First-principles data

r2SCAN predicts that AgInW2O8 in No. 3 has an effective mass of electrons of 2.30 m_e. PBE gives Ge2SiC in No. 25 (pressurized to 7.5 GPa) a calculated band gap E_g of 0.00 eV. r2SCAN gives MgCdO2 in No. 156 (with the lattice vectors of MgZnO2) a C11 of 207.0 GPa, a C12 of 204.8 GPa, a C13 of 218.9 GPa, a C33 of 233.9 GPa and a C44 of -17.94 GPa. r2SCAN predicts that Y2O2Te in I4/mmm (+1% biaxial strain in the (001) plane) has a mean atomic volume of 19.4 Å³/atom. HSE06 predicts that MoWS4 in P-6m2 has a calculated smallest valence-to-conduction band gap at the same k-point of 2.006 eV. As measured, Mo0.5W0.5S2 (alloy, P63/mmc) has a smallest direct gap of 1.86 eV (300 K, A exciton transition energy, exciton binding not added). PBEsol gives orthorhombic MgSiN2 in Pna21 (+2.4% biaxial strain in the (010) plane, other dimensions held) a calculated band gap E_g of 3.62 eV. Experimentally, unstrained MgSiN2 (wurtzite-type superstructure, orthorhombic, Pna21) has a band gap of 5.6 eV (powder, X-ray absorption and emission spectroscopy). PBEsol gives Al2S2Te in I41md a hole effective mass (harmonic mean over directions) of 1.705 m_e. PBE gives a sheet of SnCuO2 a formation enthalpy of -0.79 eV atom⁻¹. rev-vdW-DF2 gives TiPtSe4 in No. 10 (with the lattice vectors of HfPtSe4) a DOS within ~0.2 eV of E_F of 0.306 states/eV per atom. PBEsol predicts that Si2CN4 in Aea2 (+2.4% biaxial strain in the (001) plane) has a distance from Si to its farthest first-shell neighbor of 1.761 angstrom and a relative change in the (001) interplanar spacing of -1.404 %. r2SCAN gives SiGe7 in No. 215 (+2% equibiaxial strain in (110)) a strain energy per atom of 9.869 meV atom⁻¹ and an average in-plane normal stress (+ tensile, − compressive) of 3.336 GPa. rev-vdW-DF2 predicts that PdPtSe2 in No. 160 has a crystallographic density D_x of 9.688 g/cm3, a ⟨d_NN⟩ of 2.457 angstrom, a unit-cell parameter a of 3.762 angstrom and a Se-site bond length averaged over the 3 nearest neighbours of 2.457 angstrom. r2SCAN predicts that a sheet of Mo2SSe3 (+4% uniaxial strain along a shortest lattice vector, other dimensions held) (remark: doubtful) has an EA of 4.22 eV. r2SCAN gives HfTi3O8 in Pmmm a unit-cell parameter a of 3.034 angstrom, a cell parameter along the b axis of 6.573 angstrom, a unit-cell edge length c of 6.596 angstrom, a crystallographic density D_x of 5.683 g/cm3, a ⟨d_NN⟩ of 1.970 angstrom and a shortest Ti–neighbor distance in the first coordination shell of 1.937 angstrom. PBE gives AgCuAl2 in No. 10 (remark: without LO-TO splitting) a highest Γ-point phonon frequency of 320 cm⁻¹. r2SCAN gives ZnIn2GeO6 in No. 187 a formation enthalpy of -1.67 eV atom⁻¹. HSE06@PBE predicts that InGa3P4 in No. 8 (+2.4% equibiaxial strain in (100)) has a calculated smallest valence-to-conduction band gap at the same k-point of 1.568 eV. HSE03 predicts that Sr2ZrTiO6 in No. 99 has a calculated smallest valence-to-conduction band gap at the same k-point of 3.653 eV. PBE0@PBE gives In3AlP4 in No. 25 (with the lattice vectors of In3AlAs4) a calculated smallest valence-to-conduction band gap at the same k-point of 1.843 eV. When In3AlP4 (alloy, P63mc) is measured, the band gap is 2.05 eV (nanostructure, 300 K, cathodoluminescence). PBEsol predicts that Sc3Al2GaN6 in No. 12 has a calculated band gap E_g of 0.69 eV. PBE gives Pt2Ni2GeSi3 in No. 6 (under uniaxial strain of +1.2% in the [001] direction) a DOS within ~0.2 eV of E_F of 0.282 states/eV per atom, a strain energy per atom of 1.019 meV atom⁻¹ and a uniaxial stress σ (positive in tension) of 1.962 GPa. TPSS gives Sb in No. 123 a DOS within ~0.4 eV of E_F of 0.524 states/eV per atom and a total energy with respect to the I41/amd structure of -45.64 meV atom⁻¹. PBE predicts that Na2RuO3 in No. 12 has a formation enthalpy of -1.34 eV atom⁻¹. PBEsol gives BaSr2Ti3O9 in No. 123 (-1.6% equibiaxial strain in (001)) a mean atomic volume of 11.7 Å³/atom.